{"formula": "NiMn", "sg": "R-3m", "case": "(0001)-plane biaxial strain: +3%", "xc": "MACE-MPA-0 (machine-learned potential)", "V/N [Å^3/atom]": 12.0, "lab value": "unstrained NiMn (P4/mmm): volume = 11.89 Å³/atom (diffraction)"}
{"formula": "ordered Sr0.5Ca0.5O", "sg": "P-6m2", "xc": "MACE-MPA-0 (machine-learned potential)", "V/N [Å^3/atom]": 15.9}
{"formula": "LiBiCl6", "sg": "R-3", "case": "+2% uniaxial strain along [0001]", "xc": "DFT (PBE)", "V/N [Å^3/atom]": 27.1}
{"formula": "In3Cu5O4", "sg": "Pm", "case": "P = 6 GPa", "xc": "DFT (PBEsol)", "V/N [Å^3/atom]": 13.6}
{"formula": "AlCu", "sg": "P-1", "xc": "DFT (PBE)", "V/N [Å^3/atom]": 14.2, "lab value": "AlCu (C2/m): volume = 14.03 Å³/atom (diffraction)"}
{"formula": "CsCl-type TlI", "sg": "Pm-3m", "xc": "DFT (PBE)", "V/N [Å^3/atom]": 39.0, "lab value": "volume = 36.99 Å³/atom (diffraction)"}
{"formula": "In3Ga2AlP6", "sg": "Cm", "case": "uniaxial [100] strain of +2%", "xc": "r2SCAN meta-GGA", "V/N [Å^3/atom]": 23.2}
{"formula": "2H-WSe2", "xc": "GFN1-xTB (tight binding)", "V/N [Å^3/atom]": 18.9, "lab value": "volume = 20.26 Å³/atom (diffraction)"}
{"formula": "Nb4TaVC2N4", "sg": "Cm", "xc": "PET-OMat-S (machine-learned potential)", "V/N [Å^3/atom]": 10.9}
{"formula": "Cd3Ga2O6", "sg": "R3m", "xc": "DFT-LDA", "V/N [Å^3/atom]": 12.8}
{"formula": "Ca3BiVO7", "sg": "I4mm", "xc": "DFT (PBE)", "V/N [Å^3/atom]": 14.4}
{"formula": "FeVO4", "sg": "Cmmm", "xc": "PET-OMat-S (machine-learned potential)", "V/N [Å^3/atom]": 10.5, "lab value": "FeVO4 (Cmcm): volume = 11.86 Å³/atom (diffraction)"}